Mg3 O12 S2 Se1 (space group Pnma) was studied in a hybrid's calculation of manganese's light (HSE06 ΔSCF on r²SCAN+U's structure, scaled to measurement), where its luminescence energy of divalent manganese equals 1.77 eV.
Al1 Sb3 Ti5 (space group Pnma) was studied in DFT (r2SCAN), where its B0 equals 104 GPa.
Within DFT (r2SCAN), a (001) slab of Cu1 Li1 Se4 Y2 (space group P2/m) is found to have an E_surf of 0.27 J/m2.
Within DFT (r2SCAN), a (001) slab of Ir4 Ni8 O32 Pd1 Pt3 (space group P2) is found to have an E_surf of 1.54 J/m2.
Within DFT (r2SCAN), Rb1 S6 Sc4 (space group P2/m) is found to have a surface energy γ of the lowest-energy face in its most stable termination of 0.23 J/m2 and a Φ (lowest-energy face, lowest-energy termination) of 0.89 eV.
Within DFT (r2SCAN), Bi6IrO12 (space group R-3) is found to have a calculated band gap of 0.63 eV.
Within DFT (r2SCAN), pyrite-type magnesium dioxide is found to have a shear modulus μ of 94 GPa and an E-modulus of 230 GPa.
Within DFT (r2SCAN), a (20-1) slab of Ir3 La5 Y1 (space group Cm) is found to have an E_surf of 0.54 J/m2.
YPdSb (space group P63mc) was studied in r²SCAN+rVV10, where its E_f equals -1.20 eV atom⁻¹.
Within r²SCAN+rVV10, As3 B21 Be1 Si3 (space group Cm) is found to have a density ρ of 3.24 g/cm³ and a cohesion energy of 5.82 eV atom⁻¹.
brannerite-type thorium titanate was studied in r²SCAN+rVV10, where its cell volume per atom equals 12.8 Å^3/atom. In the lab, it shows a volume of 12.84 Å³/atom (diffraction).
Au2SiS3 (space group P-1) was studied in hybrid DFT (HSE06), where its calculated band gap equals 3.23 eV.
Within r²SCAN+rVV10, the (100) surface of Ti2SnSeS4 (space group P21/c) is found to have an E_surf of 0.19 J/m2.
Ca1 Co2 O4 (space group P2/m) was studied in r²SCAN+rVV10, where its E_f equals -1.92 eV atom⁻¹.
A (110) slab of ordered CuAlTe1.5Se0.5 (space group C2) was studied in r²SCAN+rVV10, where its E_surf equals 0.55 J/m2.
Within DFT (r2SCAN), Mg5 Pd1 Rh2 (space group Immm) is found to have a density ρ of 5.58 g/cm³, an energy above the convex hull of competing phases of 32 meV per atom, a cohesion energy of 3.41 eV atom⁻¹ and a density of states at the Fermi energy of 0.27 per eV per atom.
Within RPBE, a (10-11) slab of In7 Ni8 O24 Sn1 (space group R3) (slab: large) is found to have a RPBE adsorption energy of O of 2.73 eV, a DFT-RPBE OOH adsorption energy of 3.56 eV and a RPBE adsorption energy of O relative to that of OOH of -0.83 eV.
Within r²SCAN+rVV10, WSeS (tungsten sulfide selenide) (space group C2/m) is found to have a B0 of 55 GPa.
Within the study of adsorption in HSE06 (starting from r²SCAN+rVV10's structures), a (110) slab of half-Heusler HfCoSb (slab: large) is found to have a HSE06 adsorption energy of NH3 of -1.19 eV.
Within hybrid DFT (HSE06), Bi2 O1 Sr4 (space group I4mm) is found to have a calculated minimum direct band gap of 1.60 eV.
S1 Si1 Ti1 (space group P4/nmm) was studied in DFT (r2SCAN), where its shear modulus μ equals 99 GPa and its E-modulus equals 239 GPa.
Br5 Gd1 K2 (space group Pnma) was studied in an estimate of Ce³⁺'s light (PBEsol ΔSCF and a learned potential's force constants), where its estimated Stokes shift for trivalent cerium equals 0.12 eV and its estimated bandwidth of each component of the Ce³⁺ emission doublet at 300 K equals 131 meV.
Ba1 O9 Ra3 Sr1 (space group P4/nmm) was studied in DFT (r2SCAN), where its calculated band gap equals 2.93 eV.
Bi4W2TeO15 (space group C2/c) was studied in r²SCAN+U, where its density ρ equals 8.87 g/cm³ and its energy above the convex hull of competing phases equals 2 meV per atom.